{"formula": "MgWO₄", "sg": "I4₁/a", "xc": "DFT-PBEsol", "remark": "doubtful", "reciprocal of the direction-averaged inverse hole effective mass [m₀]": 1.805}
{"formula": "Sc₂ZnO₄", "sg": "R3m", "xc": "r2SCAN+D3(BJ)-ATM", "mean atomic volume [Å³ per atom]": 12.1}
{"formula": "InTaF6", "sg": "Fm-3m", "xc": "SevenNet-l3i5 (machine-learned potential)", "formation energy from the elements [eV/atom]": -2.99}
{"formula": "ordered AlAs₀.₂Sb₀.₈", "sg": "R3m", "xc": "PET-OMAD-S (machine-learned potential)", "elastic stiffness constant C44 [GPa]": 26.17, "VRH Poisson's ratio": 0.268, "Vickers hardness HV from an empirical formula [GPa]": 4.431, "aggregate compressional wave velocity VP [km/s]": 4.718, "speed of sound (shear waves, polycrystal) [km/s]": 2.657, "Debye temperature from elastic wave velocities [K]": 290.4}
{"formula": "SrZn₂PbTeSe₃", "sg": "Pm", "xc": "DFT-PBEsol", "Debye temperature from elastic wave velocities [K]": 192.7}
{"formula": "AlNbO₄", "sg": "P2/c", "xc": "MACE-MPA-0+D3(BJ) (machine-learned potential)", "formation energy from the elements [eV/atom]": -2.94}
{"formula": "ScAl₄P₃Se₃", "sg": "Pmm2", "xc": "DFT-PBEsol", "mean atomic volume [Å³ per atom]": 23.4}
{"formula": "AuAsO₂", "sg": "P2₁/m", "case": "-1.6% equibiaxial strain in (001)", "xc": "DFT-r2SCAN", "remark": "doubtful: this method may have relaxed the cell to another structure than the given one; without LO-TO splitting", "ω_max(Γ) [1/cm]": 753}
{"formula": "ZrNi₂", "sg": "Fd-3m", "xc": "r2SCAN+rVV10", "mean atomic volume [Å³ per atom]": 13.6, "experiment": "volume 13.78 Å³/atom (diffraction)"}
{"formula": "ZrNbAs", "sg": "I4/mmm", "case": "-1.6% equibiaxial strain in (001)", "xc": "HISS", "DOS near EF (about ±0.2 eV) [states/eV per atom]": 0.467, "half-trace of the in-plane stress tensor (compression negative) [GPa]": -5.244}
{"formula": "Hf2MoIn", "sg": "P4/mmm", "xc": "DFT-HSE06", "calculated electronic band gap [eV]": 0.00}
{"formula": "Ba₂HfPdO₆", "sg": "Fm-3m", "xc": "DFT-PBEsol", "lowest zone-center optical phonon frequency (negative if imaginary) [1/cm]": 119.6, "optical birefringence (extraordinary minus ordinary)": 0.000}